Calculations on a neutral Sc vacancy (VSc) (6-fold site) in rhombohedral CaMgSc4O8 [R3m] (28-atom supercell, referenced to the pure elements) with DFT-LDA (remark: doubtful: it includes the strain energy of another functional's geometry) yield a defect formation energy of 13.75 eV. Calculations on Ba2YB2O6Cl [P21/m] with evGW@r²SCAN yield a calculated widest gap near the Fermi level of 6.662 eV and a calculated gap between filled and empty levels of 6.662 eV. Calculations on a sheet of Ta7Se12 [C2/m] (1 layer) with rev-vdW-DF2 yield a density of states within about 0.2 eV of the Fermi level of 0.489 states/eV per atom. With BLYP, we obtain for Zr6RuIn2 [P-62m] a volume of 23.0 Å³/atom. With r²SCAN, we obtain for Cu incorporated on the Pd sublattice (CuPd) (site 5 of 7) in orthorhombic Pd13Ag3 [Amm2] (on 1 of 26 sublattice sites) a substitution energy of -0.10 eV. Calculations on orthorhombic ordered Cd0.25Hg0.75S0.5Se0.5 [Amm2] with PET-MAD-S 1.6 (machine-learned potential) yield a volume of 27.7 Å³/atom. Calculations on N incorporated on the O sublattice (NO) (site 1 of 9) in monoclinic GaAlO3 [Cm] (on 1 of 27 sublattice sites) with HISS yield a calculated widest gap near the Fermi level of 4.609 eV, a calculated gap between filled and empty levels of 4.609 eV, a net spin moment of the cell of 1 μB and a largest spin moment on one atom of 0.680 μB. In the lab, GaAlO3 (alloy, R-3c) shows a band gap of 6.45 eV (film, XPS energy-loss onset). With optB88-vdW, we obtain for the (100) surface of monoclinic AuInTe2 [P21] (13.7 Å thick film) (remark: doubtful: it includes the strain energy of another functional's geometry) a surface energy of 0.19 J/m2. With GGA-PBEsol, we obtain for the (100) surface of orthorhombic TaNi5 [Cmmm] (3.6 Å thick film) a density of states within about 0.2 eV of the Fermi level of 1.098 states/eV per atom. With vdW-DF-cx, we obtain for trigonal InGeTe3 [P-31m] an energy of formation of -0.18 eV/atom. With DFT-LDA, we obtain for a neutral N-on-Ag antisite in AgCN4H4 [P-1] (40-atom cell) a net spin moment of the cell of 2 μB. Calculations on orthorhombic Ag2PO4 [Fddd] with HSE yield a calculated band gap of 0.00 eV.